compound & space group & system & experiment & method & remark & result \\
\hline
NbMoAl10 & R-3 & -1% uniaxial strain along [0001] & - & DFT (PBEsol) & - & electronic DOS in a window of about ±0.4 eV centered on the Fermi energy 0.216 states/eV per atom; elastic strain energy 1.226 meV atom⁻¹; longitudinal stress in uniaxial tension (+) or compression (−) -2.499 GPa \\
MoSn2 & P6222 & - & - & DFT (PBE) & - & volume per atom 20 A^3/atom \\
rhombohedral HgZnSn$_2$O$_6$ & R3, No. 146 & +2.4% (0001) biaxial strain, out-of-plane dimension fixed & - & optB88-vdW & doubtful: the gap is so narrow that the bands may be inverted & directional harmonic mean hole mass ⟨1/m$_h$*⟩⁻¹ 3.176 m_e \\
monoclinic NbAsO$_5$ & Cc, No. 9 & - & - & DFT (PBE) & - & E$_f$ -1.8 eV atom⁻¹ \\
tetragonal HfTiO$_4$ & I$\bar{4}$m2, No. 119 & (001) biaxial strain, ε = -0.75% & - & DFT (PBE) & without LO-TO splitting & ω$_{max}$(Γ) 677 cm-1 \\
CuAu-I ordered GaInAs2 & P-4m2 & +1% biaxial strain in the (001) plane & - & PET-OMat-S (machine-learned potential) & - & volume per atom 27 A^3/atom \\
3R-MoS$_2$ & - & +3.6% uniaxial deformation along [11$\bar{2}$0] & - & PBE+D3(BJ) & - & mean ε$_{trans}$ -0.838 % \\
wurtzite CdSe & P6$_3$mc, No. 186 & - & bulk modulus 53 GPa (wurtzite) & DFT (PBEsol) & - & incompressibility 53 GPa \\